Simulation summary

BaGe2O5 [Cmce] / r2SCAN meta-GGA / MFP below which phonons contribute 50% of κ_lat at 300 K (r²SCAN, BTE): 35.7 nm / τ_4ph⁻¹/τ_tot⁻¹ for heat-carrying modes (r2SCAN-BTE, T = 300 K): 5.0 %
TiNb4Mo3 intermetallic [R-3m], (11-26) surface plane / DFT (PBEsol) / γ_surf: 2.93 J/m²
Mg2Zn3SeS4 [Cmc21] / r2SCAN meta-GGA (remark: without LO-TO splitting) / ω_max(Γ): 364 cm^-1
Li4Sr2MgSi2N6 [C2/m], temperature: 300 / DFT (PBEsol) / κL along the c axis at 300 K from the phonon BTE with PBEsol: 3.34 W m-1 K-1
CuGaBr4 (copper gallium bromide) [P-42c] / HSE06 hybrid DFT / calculated minimum direct energy gap: 3.31 eV
Ga4GeAs2Se [I-42m], temperature: 300, mass of: As, mass: 121.8 / Boltzmann equation in r2SCAN+rVV10, with As's mass set to 121.8 / share of κ_lat due to interband phonon tunnelling at 300 K (r2SCAN, Boltzmann equation, mass substitution on one element): 0.66 % / four-phonon contribution to the total scattering rate of heat-carrying phonons at 300 K with one element's mass modified (BTE, r2SCAN): 9.2 % / κ-weighted median phonon MFP at 300 K with mass substitution on one element (Boltzmann transport, r2SCAN meta-GGA): 136.7 nm / κph,a (300 K, r2SCAN BTE, modified mass for one atomic species): 16.66 W m-1 K-1 / r2SCAN lattice thermal conductivity κ_lat in the b direction at 300 K from the Boltzmann transport equation with one element's mass altered: 16.66 W m-1 K-1 / c-axis lattice thermal conductivity at 300 K from the Boltzmann transport equation in r2SCAN with the atomic mass of one element altered: 14.65 W m-1 K-1
SrCaMgAs2 [Cmc21], temperature: 300 / Boltzmann equation in the hybrid HSE06 / mean phonon thermal conductivity at 300 K from Boltzmann transport with the HSE06 hybrid functional: 2.66 W m-1 K-1 / smallest eigenvalue of κ_lat (HSE06, phonon BTE, T = 300 K): 2.07 W m-1 K-1 / max/min LTC anisotropy at 300 K (DFT-HSE06 + BTE): 1.60 / average fractional linewidth Γ/ω at T = 300 K from the HSE06 phonon BTE: 1.51 % / off-diagonal fraction κOD/κL at 300 K from phonon Boltzmann transport at the HSE06 level: 4.89 %
La2Pd2Al [Immm] / r2SCAN meta-GGA / net magnetization: 0.00 Bohr magnetons per atom
Ba4In2O (barium indium oxide) [I4_1/amd] / Boltzmann equation in r2SCAN / relative coherence contribution to the lattice thermal conductivity at 300 K (BTE, r2SCAN): 22.90 % / average phonon linewidth-to-frequency ratio at 300 K from the Boltzmann transport equation with r2SCAN: 5.84 %
RbBiSiS4 [P2_1/c], (001) surface plane / r2SCAN meta-GGA / γ_surf: 0.17 J/m²
Cu2CdGeTe3Se [Cm] / r2SCAN+rVV10 / r2SCAN-BTE κl ∥ a at 300 K: 4.52 W m-1 K-1 / lattice thermal conductivity along the b axis at 300 K (BTE, r2SCAN): 4.25 W m-1 K-1 / c-axis phonon thermal conductivity κph at T = 300 K (Boltzmann transport equation, r²SCAN meta-GGA): 3.95 W m-1 K-1 / MFP below which phonons contribute 50% of κ_lat at 300 K (r²SCAN, BTE): 102.9 nm / isotropic average of the lattice thermal conductivity tensor at 300 K without isotopic disorder (phonon Boltzmann equation, r2SCAN meta-GGA): 4.21 W m-1 K-1 / τ_4ph⁻¹/τ_tot⁻¹ for heat-carrying modes (r2SCAN-BTE, T = 300 K): 15.2 %
SrBON [R-3c], (11-20) surface plane / r2SCAN meta-GGA / γ_surf: 1.12 J/m²
Mg2TeSe [R3m] / HSE06 hybrid DFT / cell volume per atom: 29.9 Å³ per atom
HfVO4 (hafnium vanadium oxide) [Cmmm] / r2SCAN with the gap of HSE06, with independent particles / film extinction coefficient at 248 nm: 0.97 / 248 nm refractive index (RI) of the film: 3.06
InAlSe3 [P61] / G0W0 from r2SCAN / G0W0 onset of fast impact ionisation for electrons: 6.54 eV / calculated Eg (G0W0, as used in the ionization rates): 3.03 eV / onset of fast hole impact ionization (II) in one-shot GW: 4.1 eV / hot-electron lifetime 15 eV above the conduction band edge (G0W0): 0.60 fs
ScGaO3 (scandium gallium oxide) [Pnma] / r2SCAN meta-GGA / optical dielectric constant calculated with r2SCAN: 4.50
Ni5B2 (nickel boride) [C2/c] / r2SCAN meta-GGA / formation energy per atom: -0.26 eV atom⁻¹
Rb2MnF6 [P63mc] / HSE06 hybrid DFT / cell volume per atom: 17.0 Å³ per atom [observed: volume 15.67 Å³/atom (diffraction)]
Gd2W3O12 [Pbcn] / r2SCAN+U with independent particles and r2SCAN+U's gap, where absorption reaches 1 per μm (remark: by direct transitions alone, 0.05 eV above the indirect gap) / threshold energy hν for an absorption coefficient of 1 per micron: 5.21 eV
double perovskite Ca2ScSbO6 / HSE06 hybrid DFT / phonon thermal conductivity κph at 300 K in the best heat-conducting direction, calculated with HSE06: 7.09 W m-1 K-1
Mn2FeSn3 intermetallic [Cmmm] / r2SCAN meta-GGA / G-modulus: 49 GPa / modulus of elasticity in tension: 121 GPa
Nb4AlC3 MAX phase / r2SCAN meta-GGA / rms Fermi velocity: 4.11 10⁵ m/s / a-axis plasma frequency: 3.42 eV / ħω_p,b: 3.42 eV / Drude plasma frequency for E ∥ c: 2.28 eV
K2NiF4-type Ba2ZrO4 / r2SCANh / calculated minimum direct energy gap: 4.63 eV / mass density: 6.06 g/cm3 / signed distance to the hull of all other phases (positive above): -9 meV/atom
La2Be2O5 (lanthanum beryllium oxide) [C2/c] / HSE06 hybrid DFT / phonon thermal conductivity in the direction of highest conductivity at 300 K from HSE06 Boltzmann transport calculations: 2.39 W m-1 K-1